Calculated properties

MACE-MPA-0 (machine-learned potential) run on TaMnB4 [R3m] (remark: without LO-TO splitting) finished: top optical phonon = 925 cm-1
GGA-PBE run on hexagonal GaN (remark: without LO-TO splitting) finished: top optical phonon = 657 cm-1; vs observed: highest zone-centre phonon 692 cm⁻¹ (300 K, inelastic x-ray scattering)
GGA-PBE run on Cd2STe [P3m1] (remark: without LO-TO splitting) finished: top optical phonon = 242 cm-1
DFT-LDA run on In2PAs [P-4m2], at 1 GPa (remark: without LO-TO splitting) finished: top optical phonon = 313 cm-1
GGA-PBEsol run on orthorhombic AlAs3Ga2 [Imm2, orthorhombic], +1.6% uniaxial strain along [010], other dimensions held (remark: without LO-TO splitting) finished: top optical phonon = 348 cm-1
SevenNet-l3i5 (machine-learned potential) run on tetragonal ordered HgSe0.5S0.5 [P-4m2, tetragonal] (remark: without LO-TO splitting) finished: top optical phonon = 211 cm-1
CHGNet 0.3.0 (machine-learned potential) run on monoclinic ordered In0.75Ga0.25N [Pm, monoclinic] (remark: without LO-TO splitting) finished: top optical phonon = 507 cm-1
PET-OMat-S (machine-learned potential) run on ordered In0.5Ga0.5S, free-standing 2D crystal, on the lattice of InGaSe2 (remark: without LO-TO splitting) finished: top optical phonon = 273 cm-1
GGA-PBEsol run on dolomite-type B2CaO6Sn, at 3 GPa (remark: without LO-TO splitting) finished: top optical phonon = 1237 cm-1
GGA-PBE run on orthorhombic MoTa [Cmmm, orthorhombic], +2.25% biaxial strain in the (100) plane (remark: without LO-TO splitting) finished: top optical phonon = 202 cm-1
GGA-PBEsol run on Cl3Cr, free-standing 2D crystal (remark: without LO-TO splitting) finished: top optical phonon = 383 cm-1
GGA-PBE run on orthorhombic HORb [Cmcm, orthorhombic], -2% biaxial strain in the (001) plane (remark: without LO-TO splitting) finished: top optical phonon = 3708 cm-1
PBE+D3(BJ) run on hexagonal MoO2S2W [P-6m2, hexagonal] (remark: without LO-TO splitting) finished: top optical phonon = 665 cm-1
DFT-LDA run on rhombohedral KO3RbSn2 [R-3m, rhombohedral], +0.8% biaxial strain in the (0001) plane (remark: without LO-TO splitting) finished: top optical phonon = 706 cm-1
PET-OMat-S (machine-learned potential) run on monoclinic BGa3N8Sb4 [Pm, monoclinic] (remark: without LO-TO splitting) finished: top optical phonon = 1095 cm-1
GGA-PBEsol run on 1T-PdTe2, +3.6% biaxial strain in the (0001) plane, other dimensions held (remark: without LO-TO splitting) finished: top optical phonon = 165 cm-1
PET-MAD-S 1.6 (machine-learned potential) run on tetragonal Ag3Cl4F2Sc [I4/mmm, tetragonal] (remark: without LO-TO splitting) finished: top optical phonon = 582 cm-1
MACE-MPA-0 (machine-learned potential) run on orthorhombic Al7Cu4Ir [Pmmm, orthorhombic] (remark: without LO-TO splitting) finished: top optical phonon = 437 cm-1
MACE-MPA-0+D3(BJ) (machine-learned potential) run on trigonal ordered Sn0.2Si0.8C [P3m1, trigonal], +1% biaxial strain in the (11-20) plane (remark: without LO-TO splitting) finished: top optical phonon = 825 cm-1
SevenNet-l3i5 (machine-learned potential) run on orthorhombic Ba3O9PbTi2 [Amm2, orthorhombic] (remark: without LO-TO splitting) finished: top optical phonon = 677 cm-1
EAM (force field) run on cubic AlCu [Pm-3m, cubic] (remark: without LO-TO splitting) finished: top optical phonon = 240 cm-1
r²SCAN run on rock salt HfN (remark: without LO-TO splitting) finished: top optical phonon = 500 cm-1
vdW-DF-C09 run on tetragonal Br2Ni [P4_2/mnm, tetragonal] (remark: doubtful; without LO-TO splitting) finished: top optical phonon = 229 cm-1
GGA-PBEsol run on alpha-quartz SiO2 [P3221], +2% biaxial strain in the (0001) plane, other dimensions held (remark: without LO-TO splitting) finished: top optical phonon = 1148 cm-1; vs observed: unstrained SiO2 (P3221): highest zone-centre phonon 1157 cm⁻¹ (1.5 K, infrared reflectivity fit)